DFT results

* tetragonal TiVGe in P4/nmm, (100) face, 10.6 Å thick film: DFT-LDA calculated Eg 0.00 eV
* tetragonal SnTe3 in P4/nmm, (100) face, 6.6 Å thick film: GGA-PBEsol work function 4.60 eV
* Pt3Pd in P63/mmc, (0001) surface, 4.6 Å film: r²SCAN DOS within ~0.2 eV of EF 1.760 states/eV per atom
* tetragonal Y3Cu2Al in P4/mmm: r²SCAN lattice constant a 3.487 Å, lattice parameter c 10.72 Å
* tetragonal IrCo2Ni2Al5 in P4mm: HSE (remark: doubtful: it includes the strain energy of another functional's geometry) formation energy per atom -0.75 eV per atom
* orthorhombic KGeH3 in Pmn21, V_H⁰ (site 2 of 2), 40-atom host supercell: HISS calculated HOMO-LUMO gap 2.046 eV, total spin moment per cell 1 μB, largest atomic spin magnetic moment 0.072 μB
* monoclinic Ni2AlP in P21/c: rev-vdW-DF2 DOS within ~0.4 eV of EF 0.318 states/eV per atom
* hexagonal W3MoS6Te2 in P-6m2, V_S⁰ (site 3 of 3), 36-atom host supercell: rev-vdW-DF2 average outward movement of the atoms coordinating the defect site 0.021 Å, largest displacement of a host atom 0.103 Å
* tetragonal Ru2Pt2NiAl5 in P4/mmm, (110) face, 6.4 Å thick film: HSE work function 4.86 eV
* IrCo3Si2 in Pmc21, neutral Co-on-Ir antisite, 24-atom cell: r2SCAN+rVV10 DOS within ~0.4 eV of EF 0.603 states/eV per atom, spin polarisation in the vicinity of the Fermi level -41.86 %, total spin moment per cell 11.55 μB, largest atomic spin magnetic moment 1.427 μB
* monoclinic Ta3W3Mo in Cm, V_Ta⁰ (site 3 of 3), 28-atom simulation cell, with respect to the elemental phases: HSE (remark: doubtful: it includes the strain energy of another functional's geometry) defect formation energy 4.40 eV
* monoclinic Sb4O5Cl2 in P21/c, F_Cl, substituted fraction x = 1/8: DD-RSH-CAM calculated width of the largest electronic gap close to EF 4.508 eV, calculated HOMO-LUMO gap 4.508 eV; vs lab value: undoped Sb4O5Cl2 (P21/c): band gap = 3.4 eV (powder, UV-vis absorption edge)
* hexagonal BeLa3LuS7 in P63, P_S (site 1 of 3), substituted fraction x = 1/14: r²SCAN (remark: doubtful) total spin moment per cell 0.999 μB
* PtAg3 in Pm-3m, Ni substituting for Pt, 1 in 8: r²SCAN lattice constant a 4.042 Å, mean distance between the dopant and its 12 nearest neighbours 2.824 Å, relative change in mean atomic volume -0.717 %
* orthorhombic In3AlP2Sb2 in Fmm2, Sb_i⁰, 32-atom simulation cell, with respect to the elemental phases: MS1 (remark: doubtful: it includes the strain energy of another functional's geometry) defect formation energy 2.93 eV
* WGe2 in Pnma, (001) surface, 17.1 Å film: GGA-PBEsol DOS within ~0.2 eV of EF 0.296 states/eV per atom
* tetragonal Ag7Cu3 in P4/mmm, (101) face, 8.5 Å thick film: DFT-LDA (remark: doubtful: it includes the strain energy of another functional's geometry) specific surface energy 1.50 J m-2
* monoclinic Na2CdPbO4 in P2/m, V_Na⁰ (site 1 of 2), 32-atom simulation cell, with respect to the elemental phases: r2SCAN+rVV10 (remark: doubtful: it includes the strain energy of another functional's geometry) defect formation energy 4.48 eV
* trigonal Na2SrO2 in P-3m1, (11-20) face, 5.6 Å thick film: HSE specific surface energy 0.94 J m-2
* rhombohedral HfNb3O6 in R-3, As_O (3-fold site), substituted fraction x = 1/24: r2SCAN+D3(BJ) total spin moment per cell 1 μB, largest atomic spin magnetic moment 0.208 μB
* monoclinic Ag2In2S3Te in C2: PBEsol+SOC calculated width of the largest electronic gap close to EF 0.255 eV, calculated HOMO-LUMO gap 0.255 eV
* cubic Ca3ZnN in Pm-3m: PET-MAD-S 1.6 (machine-learned potential) modulus of rigidity (Hill average) 28.47 GPa, Young's modulus E in the Hill approximation 70.87 GPa, elastic stiffness coefficient c11 90.65 GPa, elastic stiffness coefficient c12 24.04 GPa, elastic stiffness coefficient c44 25.64 GPa, ν_VRH 0.244
* Ti4Fe2As3 in Amm2, (010) surface, 5.5 Å film: r2SCAN+rVV10 (remark: doubtful) net magnetic moment μ 0.41 μB per atom
* hexagonal Y8Ru in P-62m, Ru_i⁰, 27-atom host supercell: HSE DOS within ~0.4 eV of EF 0.902 states/eV per atom